Calculated properties

[r²SCAN+rVV10] C2H7BF4N4O in No. 14: atomic volume = 9 Å³ per atom [observed: volume = 9.11 Å³/atom (120 K, diffraction)]
[r²SCAN] ScRh3B in No. 221: atomic volume = 14 Å³ per atom [observed: volume = 13.56 Å³/atom (diffraction)]
[r²SCAN] ZrNiIrSn in No. 216: atomic volume = 17 Å³ per atom
[r²SCAN] Ba5LaPd4 in C2/m: atomic volume = 39 Å³ per atom
[r²SCAN+rVV10] Ag4IBr2Cl in I-42m: atomic volume = 30 Å³ per atom
[r²SCAN] Ba5Si2N6 in No. 19: atomic volume = 19 Å³ per atom [observed: volume = 18.66 Å³/atom (diffraction)]
[r²SCAN] NaSr2YF8 in No. 119: atomic volume = 15 Å³ per atom
[r²SCAN] LiInSnO4 in No. 74: atomic volume = 13 Å³ per atom
[r²SCAN] Pt5GaSb in No. 123: atomic volume = 17 Å³ per atom
[r²SCAN+rVV10] ordered RaSe0.25S0.75 in No. 65: atomic volume = 37 Å³ per atom
[r²SCAN] NaLaHgF6 in No. 143: atomic volume = 13 Å³ per atom
[r²SCAN] Ni5Cu2Al in Pbam: atomic volume = 11 Å³ per atom
[r²SCAN] VNi4Zn in C2/m: atomic volume = 11 Å³ per atom
[r²SCAN+rVV10] Ba2GaTe in Cmcm: atomic volume = 40 Å³ per atom
[r²SCAN] NbVPd4 in No. 12: atomic volume = 15 Å³ per atom
[r²SCAN] HfTiRu2H6 in Amm2: atomic volume = 8 Å³ per atom